Simulation summary

With DFT (r2SCAN), we obtain for monoclinic Sn3Si4 (space group Cm) a mean density of states in a window of roughly ±0.4 eV centred on EF of 0.131 states/eV per atom.

With DFT (PBEsol), we obtain for Ni3Cu3Sb2 (space group P-4m2) a mean density of states in a window of roughly ±0.4 eV centred on EF of 0.534 states/eV per atom.

With DFT (PBEsol), we obtain for a sheet of TiSe2 (under +3% of biaxial strain in its plane) an a-axis lattice constant of 3.564 Å and an out-of-plane distance between the outermost atoms of 3.015 Å.

Calculations on monoclinic Ge2BiSbTe5(0 1 0) (space group Cm) (t_film = 12.1 Å) with DFT-LDA yield an EA of 4.26 eV.

With DFT (PBE), we obtain for rhombohedral SnSi5C6 (space group R3) an a-axis lattice constant of 5.504 Å and a lattice parameter c of 15.64 Å.

With DFT (r2SCAN), we obtain for the neutral tungsten vacancy (next to 6 Ge and 4 Si) in orthorhombic ordered WGe0.75Si1.25 (space group Amm2) (relative to the pure elements, supercell of 24 atoms) a defect formation enthalpy ΔHf of 2.71 eV.

Calculations on a sheet of TiBr3 with revPBE yield a largest local spin magnetic moment μ_spin of 0.768 Bohr magnetons.

With DFT (PBEsol), we obtain for a neutral Ta vacancy (site 1 of 2) in TaC (space group P63mc) (32-atom cell, C-rich) a defect formation enthalpy ΔHf of 4.41 eV.

Calculations on the (10-10) surface of CoPd (space group R-3m) (4.6 Å film) with DFT (PBEsol) yield a mean nearest-neighbour (NN) spacing of 2.417 Å, a z_max − z_min of the slab's atomic positions of 3.465 Å and a minimum distance between any two atoms of 2.330 Å.

With DFT (PBE), we obtain for Se substituting for As in wurtzite BAs (space group P63mc) (under -2% of biaxial strain in the (0001) plane, 1 in 18) a substitutional energy of 1.98 eV.

Calculations on the (11-20) surface of w-BN (space group P63mc) (6.4 Å film) with DFT (PBEsol) yield a valence band maximum below the vacuum level of 6.53 eV.

With optB86b-vdW, we obtain for orthorhombic GeSc2SeTe3 (space group Imm2) a calculated electronic band gap of 0.32 eV.

With DFT (PBEsol), we obtain for monoclinic Zr2TiMoSi8 (space group P2) a calculated electronic band gap of 0.00 eV.

With DFT (PBEsol), we obtain for a neutral lattice vacancy (site 2 of 2) in R8 Si (space group R-3) (relative to the pure elements, supercell of 32 atoms) a defect formation enthalpy ΔHf of 2.42 eV.

With DFT (PBEsol), we obtain for neutral tungsten on the germanium site in orthorhombic WGe2SiO8 (space group Immm) (relative to the pure elements, supercell of 24 atoms) (remark: doubtful: it includes the strain energy of another functional's geometry) a defect formation enthalpy ΔHf of -0.03 eV.

With DFT-LDA, we obtain for rhombohedral CuAl7(11-20) (space group R-3m) (t_film = 5.7 Å) (remark: doubtful: it includes the strain energy of another functional's geometry) an E_surf of 1.24 J m⁻².

With DFT (PBE), we obtain for the neutral rhodium vacancy in tetragonal Ti2Ru3RhAl2 (space group I-4m2) (32-atom host supercell) an average outward relaxation of the first-neighbor shell around the defect of -0.027 Å and a maximum host-atom displacement Δr_max of 0.068 Å.

With DFT (PBE), we obtain for YLuTa2O8 (space group P2) a volume per atom of 12.5 Å3/atom.

Calculations on ScAgP2S6 (space group P-31c) with r2SCAN+D3(BJ) yield an effective mass of electrons of 2.33 m₀.

Calculations on rhombohedral GeCrTe3 (space group R-3) with PBE+rVV10L+U yield a magnetic moment per atom of 0.60 μB per atom. In the lab, it shows a saturation moment per atom of 0.6 μB (layered van der Waals honeycomb, single crystal, 2 K, isothermal magnetization).

Calculations on a 2D sheet of CdI2-type HfSe2 (layer count 4) with revPBE yield an EA of 5.02 eV.

Calculations on the neutral boron vacancy (2-fold site) in monoclinic GaB2N2As (space group Cm) (36-atom host supercell) with DFT-LDA yield an average outward relaxation of the first-neighbor shell around the defect of 0.367 Å and a maximum host-atom displacement Δr_max of 0.459 Å.

With DFT (PBE), we obtain for a neutral O interstitial in WTiSi2 (space group Imm2) (32-atom cell) a maximum host-atom displacement Δr_max of 1.055 Å.

With SevenNet-0+D3(BJ) (machine-learned potential), we obtain for a 2D sheet of 4H-CdI2 (1L) a ΔEf of -0.83 eV/atom.

Calculations on Ag2Cr3SeS5Te (space group P3) with MACE-MPA-0 (machine-learned potential) yield a ΔEf of -0.42 eV/atom.

With DFT (r2SCAN), we obtain for the neutral titanium vacancy (site 2 of 3) in monoclinic Ti3IrSi4 (space group Pm) (32-atom host supercell) a mean density of states in a window of roughly ±0.4 eV centred on EF of 0.471 states/eV per atom.

Calculations on a ruthenium atom occupying a tantalum lattice site in ferroelectric LiTaO3 (substitution level 1/8) with DFT (PBEsol) (remark: doubtful) yield a largest local spin magnetic moment μ_spin of 1.373 Bohr magnetons.

Calculations on a neutral Sb-on-Te antisite (3-fold site) in a sheet of Sb2Te3 (under -2% of biaxial strain in its plane, 45-atom cell) with DFT (PBE) yield a work function Φ of 4.88 eV.

Calculations on a tungsten atom occupying a hafnium lattice site in rhombohedral CaHfAs2 (space group R-3m) (biaxial ε∥ = -0.5% in (0001) ({111} in cubic indices), 1/7 substitution) with PET-OMAD-S (machine-learned potential) yield a substitutional energy of 3.56 eV.

With DFT (PBEsol), we obtain for monoclinic KH2OBr3 (space group Pc) (remark: doubtful) an effective mass of electrons of 1.09 m₀.

With DFT (PBEsol), we obtain for hexagonal NaPt3B (space group P6/mmm) a mean density of states in a window of roughly ±0.4 eV centred on EF of 0.288 states/eV per atom.

With PET-OMat-S (machine-learned potential), we obtain for HfTiNbN3 (space group I4mm) a K0 of 260 GPa.